Calculated properties

At the DFT (r2SCAN) level, Co2ZrSi2 [I4/mmm] ([100] axis strained by -3%, remaining dimensions unchanged) shows a DOS near EF (about ±0.2 eV) of 0.407 states/eV per atom, an E_strained − E_unstrained of 13.51 meV per atom and a uniaxial stress (tension positive) of -11.08 GPa.
At the r2SCAN+rVV10 level, vanadia [I4/mmm] shows a calculated minimum direct band gap of 0.514 eV. When V2O5 (Pmmn) is measured, the smallest direct gap is 2.3 eV (powder, diffuse reflectance).
According to DFT (r2SCAN), TiAl3-type VPt3 ((001)-plane biaxial strain: -1.2%) has a net magnetic moment μ of 0.26 μB/atom. In the lab, unstrained VPt3 (I4/mmm) shows a saturation moment per atom of 0.025 μB (4.2 K, high-field magnetization to 150 kOe).
According to DFT-PBEsol, WIr2Co [I4/mmm] (spins parallel) has a DOS near EF (about ±0.4 eV) of 0.850 states/eV per atom, a near-EF spin polarization of -15.52 % and a maximum site-projected spin moment of 1.190 Bohr magnetons.